DFT results

According to DFT-r2SCAN, PdTe (space group Fm-3m) has a D(E) averaged from about 0.2 eV below to about 0.2 eV above EF of 0.574 states/eV per atom, an average band velocity magnitude at EF of 9.984 10⁵ m/s, an isotropic shear modulus μ (Hill approximation) of 26.60 GPa, an aggregate Young's modulus Y (VRH) of 73.46 GPa, a relative energy E_rel (reference: P63/mmc structure) of 63.42 meV per atom and a Poisson's ratio (Voigt–Reuss–Hill average) of 0.381.

At the DFT-PBEsol level, Au15AgSn4 (space group #123) shows a ρ_calc of 16.16 g/cm^3, a mean NN distance of 2.931 angstrom, a unit cell dimension a of 4.198 angstrom, a unit-cell edge length c of 20.63 angstrom and an average distance from the Au site to its 12 nearest neighbors of 2.952 angstrom.

According to DFT-HSE06, CsKTi2O12I2 (space group #5) (+2.4% (001) biaxial strain) has a unit cell dimension a of 14.22 angstrom, a cell parameter along the b axis of 9.164 angstrom, a unit-cell edge length c of 5.089 angstrom, a ρ_calc of 3.886 g/cm^3, a mean NN distance of 2.000 angstrom and a minimum first-shell coordination distance d_min of K of 2.927 angstrom.

According to r2SCAN+rVV10, Pd5Hg (space group #123) (remark: doubtful) has a D(E) averaged from about 0.2 eV below to about 0.2 eV above EF of 1.212 states/eV per atom.

At the HSE06+D3(BJ) level, Sn2Zr2S7Se (space group #156) shows a lowest photon energy hν with α ≥ 10 μm⁻¹ of 2.390 eV, a reflectivity at 589 nm of 29.71 %, a 589 nm refractive index of 3.393, an optical extinction coefficient at a wavelength of 589 nm of 0.103, a 193 nm refractive index of 2.701 and an optical extinction coefficient at a wavelength of 193 nm of 2.124.

At the DFT-PBEsol level, Pb2HfTiO6 (space group #225) shows a formation enthalpy of -2.45 eV atom⁻¹.

At the HSE06+D3 level, WSBr4 (space group #2) (pressurized to 2 GPa) shows a d_max from Br to its first coordination shell of 2.513 angstrom and a volume change of -18.67 %.

According to DFT-HSE06, PdNi3 (space group C2/m) (no spin) (remark: doubtful: it includes the strain energy of another functional's geometry) has a total energy relative to the FM-initialised calculation of 634.9 meV per Ni atom.

At the DFT (LDA) level, Bi (space group Pnma) shows a mean atomic volume of 32.6 Å³ per atom. When Bi (R-3m) is measured, the volume is 35.38 Å³/atom (diffraction).

At the DFT-r2SCAN level, MnCo2In3 (space group #123) shows an elastic tensor component C13 of 59.36 GPa, an elastic tensor component C33 of 95.54 GPa, an elastic tensor component C44 of 63.33 GPa, a maximum site-projected spin moment of 3.844 μB, a Poisson's ratio (Voigt–Reuss–Hill average) of 0.263 and a longitudinal wave speed cL in a polycrystal of 3.920 km s⁻¹.

According to EAM (force field), Pt3Ag7 (space group #12) (+0.75% (001) biaxial strain) has a strain energy of 1.051 meV per atom and an average in-plane normal stress (+ tensile, − compressive) of 1.409 GPa.

At the r2SCAN+D3(BJ) level, ZrWS4 (space group #10) shows a bulk modulus of 46 GPa.